cubic Mn₃Se₄ in No. 227 by r²SCAN → a-axis length 10.73 Å, calculated density 5.171 g/cm^3, mean NN distance 2.526 Å
Al7PAs4Sb2 in R3m by BEEF-vdW → cell volume per atom 25.1 Å3/atom
rhombohedral silver cyanide (AgCN) in No. 160, (112̄0) in-plane biaxial strain of -0.5% by mTASK → calculated E_gap 4.70 eV
tetragonal FeCs₂BrF₆ in No. 139, uniaxial strain ε = +2.4% along [110] by HSE12 → net magnetic moment μ 0.50 μ_B/atom
Ag2CdGeSSe3 in Amm2 by PET-OMAD-S (machine-learned potential) → enthalpy of formation -0.27 eV/atom
Hf4TiS5Se5 in P3m1 by r2SCAN+D3(BJ) → a-axis length 3.654 Å, c-axis lattice parameter 30.04 Å, calculated density 6.296 g/cm^3, mean NN distance 2.568 Å, shortest Se nearest-neighbour distance 2.601 Å, longest Se bond length in the first coordination shell 2.659 Å
Nb6WSi in Pm-3 by SevenNet-0 (machine-learned potential) → GH 55.65 GPa, isotropic Young's modulus in the Voigt–Reuss–Hill (VRH) scheme 152.8 GPa, elastic stiffness constant C11 301.3 GPa, elastic stiffness constant C12 149.9 GPa, elastic stiffness constant C44 45.21 GPa, isotropic Poisson ratio (VRH) 0.373
hexagonal GaZn₄Pt₂Si in No. 189 by TM (remark: doubtful: it includes the strain energy of another functional's geometry) → configurational energy (P6̄m2 ordering taken as zero) -17.08 meV/atom
hexagonal NiSrS₃ in No. 194 by GGA-PBEsol → enthalpy of formation -0.90 eV/atom
monoclinic CoY₃Te in No. 11, shear strain of +4.5% between the [010] and [100] directions by GGA-PBEsol → average DOS within approximately ±0.2 eV of the Fermi level 0.821 states/eV per atom, E_strained − E_unstrained 6.469 meV/atom, shearing stress (τ) 1.842 GPa
orthorhombic PbH₃BrClF in No. 62, at p = 4 GPa by r2SCAN+rVV10 → cell volume per atom 15.5 Å3/atom
SnSe2 in R-3m, +3% uniaxial strain along [11-20] by r2SCAN+D3(BJ) → cell volume per atom 27.1 Å3/atom; vs observed: unstrained SnSe2 (P-3m1): volume = 25.64 Å³/atom (diffraction)
cubic AuRuP in No. 216 by GGA-PBEsol → compression modulus 204 GPa
orthorhombic Ni₂Co₂Fe₃Mn in No. 38, at p = 20 GPa by GGA-PBEsol → cell volume per atom 9.8 Å3/atom
RuIn3 in P42/mnm, +1.5% biaxial strain in the (110) plane by r²SCAN → E_strained − E_unstrained 5.301 meV/atom, mean biaxial stress (tension positive) 2.517 GPa
orthorhombic strontium stannate (SrSnO₃) in No. 74, uniaxial ε_[010] = +3.6%, ε⊥ = 0 by GGA-PBEsol → E_strained − E_unstrained 12.07 meV/atom, uniaxial stress σ (positive in tension) 8.014 GPa
Pb7SnS6Se2 in C2/m, -0.5% biaxial strain in the (100) plane by GW (G0W0 from r2SCAN) → calculated direct gap Eg,dir 0.493 eV
ZrGeSi2O8 in Pm by GGA-PBEsol → reciprocal of the direction-averaged inverse hole effective mass 1.676 m₀
monoclinic NbLi₃S₂Se₂ in No. 9 by r²SCAN → cell volume per atom 29.0 Å3/atom
monoclinic C₁₈H₁₀Te₂ in No. 14 by r2SCAN+D4 → cell volume per atom 11.6 Å3/atom
cubic Fr₂TeCl₆ in No. 225, (110) in-plane biaxial strain of +2.4% by GGA-PBEsol → calculated E_gap 2.68 eV
trigonal HfSi₅CGe₅ in No. 156 by DFT-LDA → average DOS within approximately ±0.4 eV of the Fermi level 0.317 states/eV per atom
triclinic C₁₀H₁₀O₄Te₂ in No. 2, at p = 1.5 GPa by HSE06+D3 (remark: doubtful: the cell may not be fully relaxed) → electron effective mass m* 1.18 m₀
cubic AlRu₇ in No. 225, shear strain of +2.25% between the [110] and [001] directions by N12 → shearing stress (τ) 3.960 GPa